Calculated properties

## tetragonal Ti2NbAl5 (1 0 0) surface (No. 139), 7.8 Å film
HISS results
calculated band-gap energy: 0.00 eV

## tetragonal TiNi2Si3 (1 0 1) surface (No. 139), 3.7 Å film
optPBE-vdW results
N(E) within ~0.2 eV of EF: 0.586 states/eV per atom

## hexagonal TiSe2 (No. 194)
PET-OMat-S (machine-learned potential) results
remark: doubtful: it includes the strain energy of another functional's geometry
formation enthalpy: -1.04 eV per atom

## rhombohedral BaPdAg2 (10-10) surface (No. 166), 8.0 Å film
DFT-PBEsol results
N(E) within ~0.2 eV of EF: 0.356 states/eV per atom

## RhIn5 (I4/mcm), Mg substituting for In (10-fold site), 1 in 20
DFT-r2SCAN results
substitution energy: -0.32 eV

## trigonal Ga6As5Sb (No. 156), neutral arsenic vacancy (site 2 of 5), 36-atom cell, from the pure elements
DFT-r2SCAN results
formation energy E_f: 3.57 eV

## orthorhombic Ta3Mo2Rh (No. 65)
DFT-r2SCAN results
lattice constant a: 4.512 angstrom
length of lattice vector b: 13.48 angstrom
unit-cell parameter c: 3.225 angstrom
calculated density: 14.18 g cm⁻³
mean nearest-neighbour distance: 2.753 angstrom
separation of the closest pair of atoms: 2.734 angstrom

## monoclinic CaSb2O4 (No. 12), neutral lithium interstitial defect, 28-atom cell, from the pure elements
rVV10 results
formation energy E_f: -0.30 eV

## orthorhombic Si2CGe (No. 25), neutral germanium vacancy (site 3 of 3), 48-atom cell, from the pure elements
DFT-PBEsol results
formation energy E_f: -0.32 eV

## trigonal Mg3Y3AgCuZn (No. 143), zinc-site aluminum, 1 in 6
r2SCAN+SOC results
N(E) within ~0.4 eV of EF: 0.768 states/eV per atom

## orthorhombic Fe2Pt3 (1 0 0) surface (No. 43), 6.9 Å film
DFT-HSE06 results
E_vac − EF: 5.08 eV

## trigonal HfCrAs (No. 157), chromium-site molybdenum, 1 in 9
DFT-HSE06 results
N(E) within ~0.4 eV of EF: 0.405 states/eV per atom

## orthorhombic Zr3AlN (No. 63), zirconium-site tungsten (15-fold site), 1 in 18
r2SCAN+SOC results
substitution energy: 1.92 eV

## monoclinic RbAg2AuSe2 (No. 12)
DFT-r2SCAN results
formation enthalpy: -0.52 eV per atom

## LiInSi2O6 clinopyroxene (0 0 1) surface, 7.6 Å film
DFT-HSE06 results
calculated min. direct gap: 3.292 eV

## tetragonal Ba3LaO4 (1 0 0) surface (No. 139), 13.4 Å film
N12 results
remark: doubtful: it includes the strain energy of another functional's geometry
surface energy γ: 0.30 J/m^2

## cubic Laves phase NbCr2
DFT-PBEsol results
average volume per atom: 13.5 Å^3/atom
expt.: volume = 14.13 Å³/atom (diffraction)

## MoNi4 (I4/m)
HISS results
average volume per atom: 11.1 Å^3/atom
expt.: volume = 11.66 Å³/atom (diffraction)

## orthorhombic Co2Pt2Cu (No. 44)
DFT-r2SCAN results
average volume per atom: 13.1 Å^3/atom

## brownmillerite-type Sr2In2O5, oxygen-site phosphorus (site 1 of 3), 1 in 20
GW (G₀W₀@r2SCAN) results
calculated energy separation between the highest filled and lowest empty states: 1.003 eV

## hexagonal Zr4InGeN2 (11-20) surface (No. 187), 8.1 Å film
DFT-PBEsol results
surface energy γ: 1.86 J/m^2

## trigonal Rh2NiZn3 (10-10) surface (No. 164), 7.2 Å film
BEEF-vdW results
E_vac − EF: 4.79 eV

## tetragonal MnAu4Ag (No. 123)
SCAN+rVV10 results
remark: not the ground state
magnetization M: 0.74 Bohr magnetons per atom

## Y3Te2Se (I4/mmm), (100) surface, 8.4 Å film
DFT-HSE06 results
E_vac − EF: 3.12 eV